compound	symmetry	case	theory	computed band gap [eV]	experiment
chalcopyrite MgSiAs2	I-42d, no. 122	(110) face, 10.5 Å film	HSEsol	1.54	bulk MgSiAs2 (I-42d): optical gap = 1.83 eV (at an unstated temperature)
monoclinic TiPtSe3Te	Pm, no. 6	-	r²SCAN+D3(BJ)	0.00	-
B1 CdO	-	(001) face, 11.8 Å film	r2SCAN	0.20	CdO (Fm-3m): optical gap = 2.3 eV (undoped)
M'-type YTaO4	-	(010) face, 16.6 Å film	r²SCAN+D3(BJ)	4.67	bulk YTaO4 (P2/c): band gap = 5.1 eV (powder, absorption edge and luminescence excitation)
rhombohedral Cs2ZnS2O6	R-3m, no. 166	-	PW91	3.63	-
orthorhombic In3PAsSb	Imm2, no. 44	(010) face, 4.4 Å film	HSE06	1.70	-
alpha-cristobalite SiO2	P4_12_12, no. 92	-	PBE0@PBE	8.09	SiO2 (phase not stated): band gap = 9.0 eV (300 K)
trigonal ordered In0.5Al0.5N	P3m1, no. 156	-	B3LYP	2.57	In0.5Al0.5N (alloy, wurtzite, P63mc): optical gap = 2.56 eV (film, sputtered on sapphire, degenerate n-type 10^20-10^21 cm-3, Burstein-Moss shifted)
orthorhombic ordered K0.8Na0.2Cl	Immm, no. 71	(010) face, 6.2 Å film	HSE06@PBE	6.13	-
rutile GeO2	P4_2/mnm, no. 136	(100) face, 6.6 Å film	PBE	2.19	bulk GeO2 (rutile, P42/mnm): band gap = 4.68 eV (10 K, optical absorption)
trigonal Ge3SSeTe	P3m1, no. 156	(11-20) face, 7.9 Å film	HSE06	1.11	-
trigonal ScIn2Al3N6	P31m, no. 157	-	BLYP	2.31	-
trigonal GaAlNAs	P3m1, no. 156	(11-20) face, 3.6 Å film	PBE	2.19	-
Sc2B2S5O	C2	-	B3LYP	2.55	-
Ni3Fe	-	(111) film, about 10 Å thick, with Pd for the outermost Ni	LDA (VWN)	0.00	-
trigonal InGaNSb	P3m1, no. 156	(11-20) face, 5.8 Å film	vdW-DF-C09	0.00	-
orthorhombic ordered Ge0.5Si0.5O2	Cmmm, no. 65	(010) face, 6.1 Å film	HSE03	4.09	-
monoclinic GeSi2N4	P2_1/m, no. 11	(010) face, 4.4 Å film	PBE	0.69	-
ferroelectric LiTaO3	R3c, no. 161	-	HSEsol	5.19	band gap = 4.7 eV
monoclinic AgAu3Hg4Te4I4	Pm, no. 6	-	r²SCAN0	2.01	-
trigonal K2Pb2Si2O7	P-3, no. 147	-	PBE+D3	2.94	-
hexagonal ordered Si0.5Sn0.5	P6_3mc, no. 186	(10-10) face, 7.3 Å film, hydrogen-capped	HSE06@PBE	1.53	-
hexagonal LiO	P6_3/mmc, no. 194	-	PBE	2.24	optical gap = 3.0 eV (powder, 295 K, UV/Vis diffuse reflectance)
monoclinic HfMoO5	Pm, no. 6	-	HSE06	1.86	-